Calculated properties

Calculations on KNaTa2O6 (P4/mmm) (+1.2% biaxial strain in the (110) plane) with rSCAN yield a calculated minimum direct band gap of 2.693 eV. With PBEsol, we obtain for tetragonal BaMnPAs (I4/mmm, #139) (+0.8% biaxial strain in the (110) plane) an a-axis length of 3.927 Å, a c of 23.27 Å, a crystal density of 5.519 g/cm3, a mean nearest-neighbor separation of 2.693 Å, a shortest Ba nearest-neighbour distance of 3.325 Å and a longest center-to-vertex distance in the Ba coordination polyhedron of 3.927 Å. Calculations on cubic Ag$_3$Zn (Pm-3m, #221) (on the lattice of Pt3Zn) with PET-OMat-S (machine-learned potential) (remark: without LO-TO splitting) yield a highest-frequency Γ mode without LO–TO splitting of 215 cm^-1. Calculations on Li2AgBi (Pm-3m) with RPBE (remark: doubtful: it includes the strain energy of another functional's geometry) yield an E$_f$ of -0.24 eV atom⁻¹. Calculations on trigonal TaWCr$_3$Fe (P-3m1, #164) with PBE yield an a-axis length of 4.784 Å and a c of 8.006 Å. Calculations on double perovskite cesium sodium lanthanum chloride with PBE yield an E$_f$ of -2.19 eV atom⁻¹. When it is measured, the formation enthalpy is -2391 kJ/mol (ideal cryolite (elpasolite), cubic, single crystal, 298 K, solution calorimetry with thermochemical cycle). With PBE, we obtain for rhombohedral Mg$_2$TiGeO$_6$ (R3, #146) an E$_f$ of -2.61 eV atom⁻¹. With LDA, we obtain for orthorhombic Fe$_2$PtNi$_9$ (Cmmm, #65) a N(E) within ~0.4 eV of E$_F$ of 1.181 states/eV per atom, an electron spin polarization in an energy window around E$_F$ of -41.77 % and a largest local magnetic moment (spin contribution) of 2.735 μB. Calculations on tetragonal SrFeCO$_2$ (P4/mmm, #123) with PBE yield a net spin moment of 0.34 Bohr magnetons per atom. With PBE, we obtain for ScGe2InTe5 (P3m1) (remark: doubtful: it includes the strain energy of another functional's geometry) an E$_f$ of -0.42 eV atom⁻¹. With rVV10, we obtain for hexagonal PbZnS$_2$ (P-6m2, #187) an average volume per atom of 28.3 Å³ per atom. With PBE, we obtain for tetragonal Cs$_2$Rb$_2$Cl$_3$Br (P4mm, #99) (-0.8% biaxial strain in the (100) plane) (remark: without LO-TO splitting) a highest-frequency Γ mode without LO–TO splitting of 131 cm^-1.